Calculated properties

B2 AlPd by RPBE => computed energy band gap 0.00 eV
GeHfO4 [#11] by DFT (PBEsol) => computed energy band gap 2.92 eV
Pt8SiGe3 [P4/mmm] by r2SCAN+D3(BJ)-ATM => computed energy band gap 0.00 eV
AlAs3Ga2 [#36], (010) face, 10.4 Å thick by DFT (PBEsol) => computed energy band gap 1.14 eV
OTi, (10-11)-oriented film, approximately 7 Å thick by HSE03 => computed energy band gap 0.00 eV
CuRu2Ti [#123] by DFT (PBEsol) => computed energy band gap 0.00 eV
Zn4Se3S [P-43m] by DFT (PBE) => computed energy band gap 1.28 eV
GeSi2 [#156], (11-20) face, H-terminated 7.9 Å slab by DFT (PBEsol) => computed energy band gap 1.20 eV
ordered Ge0.25Si0.75 [#51] by r2SCAN meta-GGA => computed energy band gap 0.66 eV
ordered NbMo0.5W1.5 [#156] by DFT (PBE) => computed energy band gap 0.00 eV
Pt2Si3 [#194], (0001) face, 12.1 Å thick by revPBE+SOC => computed energy band gap 0.00 eV
ZrTiSeS5 [Pm], sheet, 1 layer by DFT-LDA => computed energy band gap 0.46 eV
S7SeSn3Ti [#8], free-standing 2D crystal, 1L nanosheet by HSE06 hybrid DFT => computed energy band gap 1.33 eV
O2Sn [#164], free-standing 2D crystal, 2 layers thick by HSE06@PBE => computed energy band gap 3.77 eV [observed: bulk O2Sn (P42/mnm): band gap = 3.6 eV (300 K, optical)]
Bi6TeS5Se3, sheet by PBEsol+D3(BJ) => computed energy band gap 1.06 eV
AsBi2SbSeTe5 [#6], free-standing 2D crystal, 2 layers thick by PBE+D3(BJ) => computed energy band gap 0.33 eV
MgSiO3 [C2/m], (001) surface, 5.6 Å film by DFT (PBE) => computed energy band gap 2.78 eV [observed: bulk MgSiO3 (enstatite, Pbca): band gap = 8.8 eV (300 K, normal-incidence specular reflectance)]
CdHgSe2 [P3m1], (11-20) surface, 8.8 Å film by PBE+D3(BJ) => computed energy band gap 1.09 eV
ordered Si0.5Sn0.25Ge0.25 [#115] by r2SCAN meta-GGA => computed energy band gap 0.40 eV
ordered Sn0.5Ge0.5O2 [#3] by HSE06@PBE => computed energy band gap 3.81 eV
2H-WTe2 [P63/mmc], sheet, 3 layers by LDA (VWN) => computed energy band gap 0.91 eV [observed: WTe2 (1T' monolayer, Pmn21): band gap = 0.06 eV (monolayer, film, ARPES)]
4H-S2Sn by LDA (VWN) => computed energy band gap 0.87 eV [observed: band gap = 2.22 eV (4-layer polytype, optical absorption)]
BiTeCl [P63mc], sheet, 2 layers by HSE06@PBE => computed energy band gap 1.61 eV [observed: BiTeCl (P63mc): band gap = 0.77 eV (an absorption edge that doping may raise slightly, at 5 K, by infrared transmission, on thin flakes)]
wurtzite BeO [#186], (11-20) face, 10.8 Å thick by PBE0@PBE => computed energy band gap 8.37 eV [observed: bulk BeO (wurtzite, P63mc): band gap = 10.59 eV]
Bi2O2S [#139] by PBE+D3(BJ) => computed energy band gap 0.83 eV
Mg3Zn2O5 [Immm], (001) surface, 15.1 Å film by r2SCAN meta-GGA => computed energy band gap 1.81 eV
GaAl2SbAs2 [I-4m2], (100) surface, 8.4 Å film by HSE06@PBE => computed energy band gap 1.44 eV
demicheleite-(I) (BiIS) by r2SCAN+D3(BJ) => computed energy band gap 2.13 eV [observed: band gap = 1.63 eV (band-edge photoluminescence peak at room temperature)]
C [#166], free-standing 2D crystal, 3 layers thick by non-SCC DFTB+LJ (tight binding) => computed energy band gap 0.00 eV [observed: C (graphene, P6/mmm): band gap = 0.0 eV (monolayer)]
CoFe2Pd [#123], (110) face, 3.8 Å thick by DFT (PBE) => computed energy band gap 0.00 eV
ordered Ta0.5Nb0.5P [#8], (010) face, 8.3 Å thick by HSE06 hybrid DFT => computed energy band gap 0.00 eV
galena (PbS) by DFT (PBE) => computed energy band gap 0.45 eV [observed: band gap = 0.41 eV (powder, diffuse reflectance)]